At the DFT (PBEsol) level, tetragonal Ta₂Co₂Al in P4/mbm (-1.5% biaxial strain in the (001) plane) (remark: doubtful) shows a ΔE vs. the undeformed cell of 5.151 meV/atom.
According to HSE06 hybrid DFT, monoclinic Na₂YLaO₄ in P2/m (remark: doubtful: it includes the strain energy of another functional's geometry) has an E_f of -2.8 eV/atom.
According to r2SCAN+rVV10, P in Pm-3m has a mean atomic volume of 14 Å³ per atom. Experimentally, P (Cmce) has a volume of 19.03 Å³/atom (293 K, diffraction).
According to r2SCAN meta-GGA, TiF3 in Pm-3m has a calculated band-gap energy of 0.0 eV.
At the DFT (PBEsol) level, rhombohedral MgHf₂N in R3̄m (started as C2/m) shows an electronic DOS in a window of about ±0.2 eV centered on the Fermi energy of 0.642 states/eV per atom, a mean Fermi velocity ⟨vF⟩ of 3.431 10⁵ m/s and a ΔE relative to R3̄m of 0.00 meV/atom.
At the SOGGA level, orthorhombic CrAg₂ in Cmcm (remark: not the ground state; doubtful: it includes the strain energy of another functional's geometry) shows an E_f of 0.5 eV/atom.
At the r2SCAN meta-GGA level, cubic RuPtP in F4̄3m shows a bulk modulus B of 255 GPa.
At the r2SCAN meta-GGA level, rhombohedral PdF₃ in R3̄c (+1.2% biaxial strain in the (10-10) plane) shows an electronic DOS in a window of about ±0.2 eV centered on the Fermi energy of 0.572 states/eV per atom, a ΔE vs. the undeformed cell of 0.519 meV/atom and an average of the two in-plane principal stresses (tension taken as positive) of 0.906 GPa.
At the SOGGA level, cubic SrCaY₄O₈ in F4̄3m (-1.6% biaxial strain in the (001) plane) shows a calculated min. direct gap of 4.092 eV.
According to DFT-LDA, tetragonal Ti₂TaAl in P4/mmm has an E_f of -0.2 eV/atom.
At the DFT-LDA level, monoclinic Na₂ScBiSe₂S₂ in P2/m shows a directional harmonic mean hole mass ⟨1/mh*⟩⁻¹ of 0.407 mₑ.
At the DFT (PBEsol) level, monoclinic ScMnBr₅ in C2/c shows a crystal density of 3.720 g/cm^3, an average nearest-neighbor distance of 2.511 Å, a cell length a of 10.20 Å, a b-axis length of 9.905 Å, a lattice constant c of 10.15 Å and a conventional-cell β of 119.6 deg.
At the DFT-LDA level, YAgSe2 in C2/m (on the lattice of YAgS2) shows a directional harmonic mean hole mass ⟨1/mh*⟩⁻¹ of 0.308 mₑ.
According to DFT (PBEsol), CuTaNbSb3 in I212121 has a mean atomic volume of 19 Å³ per atom.
According to DFT (PBEsol), tetragonal Y₂SeO₆ in I4̄2m has a mean atomic volume of 13 Å³ per atom.
At the r2SCAN meta-GGA level, orthorhombic Ba₃Mg₆Pt₃Ag₂Au in Fmm2 (-1.5% biaxial strain in the (010) plane) shows a mean atomic volume of 24 Å³ per atom.
According to r2SCAN meta-GGA, monoclinic Fe₂Ti₃O₈ in C2/m has a mean atomic volume of 11 Å³ per atom.
At the DFT (PBEsol) level, B6P2AsSb3 in P3m1 shows a GH of 100.2 GPa, a VRH-averaged elastic modulus E of 237.4 GPa, an elastic tensor component C11 of 261.8 GPa, an elastic tensor component C12 of 71.07 GPa, an elastic tensor component C13 of 31.77 GPa and an elastic tensor component C33 of 339.3 GPa.
At the TASK level, 3R-Lu₂CCl₂ shows a calculated band-gap energy of 1.7 eV.
According to mBJ, triclinic MgCdZnSe₂S in P1 (P1 order with 56% unlike pairs) has a calculated band-gap energy of 2.8 eV.
According to PET-OMat-S (machine-learned potential), MnIn2 in P4/mmm has a lowest q = 0 optical phonon frequency ν_opt (minus sign if imaginary) of 78.26 cm-1.
At the HSE06 hybrid DFT level, TlLiIrCl6 in P312 shows an electronic DOS in a window of about ±0.2 eV centered on the Fermi energy of 0.305 states/eV per atom.
At the DD-RSH-CAM level, rhombohedral RbPbCl₃ in R3̄c (on the lattice of RbPbBr3) shows a calculated min. direct gap of 4.793 eV.
At the PBEsol+DMFT level, orthorhombic Cu₂CoI₄ in Fmm2 shows a largest long-lived d-shell local moment in the paramagnetic state of 2.904 Bohr magnetons and a highest instantaneous on-site magnetic moment of the d electrons of 2.925 Bohr magnetons.
At the vdW-DF2 level, Ni2AgCuIn2 in P3m1 shows an electronic DOS in a window of about ±0.2 eV centered on the Fermi energy of 0.449 states/eV per atom.
According to SevenNet-l3i5 (machine-learned potential), cubic CsKUBr₆ in F4̄3m (+1.5% biaxial strain in the (111) plane) has a ΔE vs. the undeformed cell of 0.647 meV/atom and an average of the two in-plane principal stresses (tension taken as positive) of 0.204 GPa.
According to r2SCAN meta-GGA, monoclinic Hf₂ZrWNi₂Si₆ in Cm has an E_f of -0.4 eV/atom.
At the DFT (PBEsol) level, tetragonal Sc₂MnAgC in P4/mmm (+1.5% shear strain between [001] and [110]) shows a reflectivity at 589 nm of 38.43 %, a refractive index at 589 nm of 2.362, an extinction coefficient at 589 nm of 2.010, a refractive index at 193 nm of 1.471 and an extinction coefficient at 193 nm of 1.881.
At the MS-B86bl level, Ga5N4Sb in R3m (+1% biaxial strain in the (0001) plane) shows a calculated band-gap energy of 0.0 eV.
According to r2SCAN meta-GGA, trigonal Sr₃Mg₂Li₂As₄ in P3̄m1 has an E_f of -1.2 eV/atom.
According to r2SCAN meta-GGA, monoclinic FeAg₂CuO₄ in P2/m (+6.75% shear strain between [010] and [001]) has an electronic DOS in a window of about ±0.2 eV centered on the Fermi energy of 0.189 states/eV per atom, a spin polarization P close to the Fermi level of -22.59 % and a largest local magnetic moment (spin contribution) of 1.745 Bohr magnetons.
According to r2SCAN meta-GGA, monoclinic Sn₃Se₄ in C2/m (at 4.5 GPa) has a mean atomic volume of 26 Å³ per atom.